| formula | space group | case | functional | result | observed |
|---|---|---|---|---|---|
| N4 Nb2 S1 Se1 Y2 | P-6m2, #187 | superlattice with 1/1 periodicity | DFT-PBEsol | volume 14.9 Å³/atom | - |
| cubic CsPbBr3 | Pm-3m | - | DFT-r2SCAN | volume 42.0 Å³/atom | volume = 40.45 Å³/atom (diffraction) |
| Cu2 In1 Sb1 | Pmn2<sub>1</sub>, #31 | - | DFT-PBEsol | energy of formation 0.09 eV/atom | - |
| TaNb3Bi2P2 | Pmm2 | - | rVV10 | density of states within about 0.4 eV of the Fermi level 0.452 states/eV per atom | - |